Computed values

Formula, Space group, Case, Theory, Remark, Magnetic moment [μB/atom], expt.
trigonal IrRuSrO6, P312, -, WC, -, 0.09, -
Sc2MnAgC, P4/mmm, -, r2SCAN+rVV10, -, 0.00, -
B2 PdMn, Pm-3m, +1% (110) biaxial strain, LDA, not the ground state, 2.13, -
Eu2O2Se, P-3m1, -1% uniaxial strain along [11-20], SCAN+rVV10, -, 2.40, -
monoclinic HgMnCl2, C2/m, +0.8% (010) biaxial strain, LDA, -, 0.00, -
L10 iron platinum, -, -, PBEsol+SOC, -, 1.58, net moment = 1.7 μB/atom
MnAu2, Immm, on the lattice of MnPt2, PBEsol, -, 1.25, "unstrained MnAu2 (I4/mmm): saturation moment per atom = 1.16 μB (in a saturating field, field-induced ferromagnetic state, above 20 kOe)"
cubic CoAgP, F-43m, -, rev-vdW-DF2, -, 0.23, -
trigonal Ga2NiRh3, P-3m1, +1.5% shear deformation between [0001] and [11-20], vdW-DF-cx, -, 0.15, -
tetragonal dirubidium chromium tetrachloride, I4/mmm, -, r2SCAN+rVV10, -, 0.57, -
Sr6AlFeO2, Fm-3m, -, WC, -, 0.19, -
rhombohedral Ni4Ru, R-3m, -, HSE06, doubtful: the cell isn't fully relaxed, 0.97, -
rhombohedral NiPt, R-3m, -1% (11-20) biaxial strain, r2SCAN, -, 0.56, "unstrained Ni0.5Pt0.5 (alloy, Fm-3m): saturation moment per atom = 0.22 μB (average moment per atom)"
tetragonal CuScY, I4mm, at the lattice parameters of YScAg, HSE06, -, 0.07, -
rhombohedral CeRbS2, R-3m, under uniaxial strain of +1.2% in the [1-100] direction, PBEsol, -, 0.25, -
tetragonal Al3InGd, I4mm, -, r2SCAN, not the ground state, 1.46, -
Rb2MoH4Br2, I4/mmm, -, r2SCAN, -, 0.22, -
orthorhombic SnFe5, Cmmm, -, TM, -, 2.07, -
trigonal VHfS2Te2, P-3m1, at the lattice parameters of HfSnS2Te2, r2SCAN+rVV10, -, 0.19, -
L10 PtCr, P4/mmm, -, PBEsol, -, 0.00, -
tetragonal NiPt2W, I4/mmm, at the lattice parameters of WRu2Ni, OFR2, -, 0.00, -
monoclinic Au5Cr, C2/m, -, LDA, not the ground state, 0.68, -
tetragonal PdCo2Pt, P4mm, -, AM05+SOC, -, 1.01, -
VW2S4, C2/m, -, r2SCAN, -, 0.43, -
orthorhombic AlCoRu, Cmcm, -, rMGGAC, -, 0.94, -
tetragonal FeAgI4, I-4, -, AM05, not the ground state, 0.82, -
tetragonal Ir2MnTa, I-4m2, -, PBEsol+SOC, not the ground state, 0.63, -
orthorhombic manganous oxide, Cmc21, -1% (001) biaxial strain, r2SCAN+rVV10, -, 0.00, -
rhombohedral YPrO2, R-3m, -, HISS, -, 0.50, -
tetragonal InNdOSe2, P4/nmm, at p = 1.5 GPa, BEEF-vdW, -, 0.60, -
tetragonal Ni6Pt2Fe2CuMn, I4mm, -, PBEsol, -, 1.06, -
tetragonal Ga2FeSe4, I-4, -, PBEsol, -, 0.57, -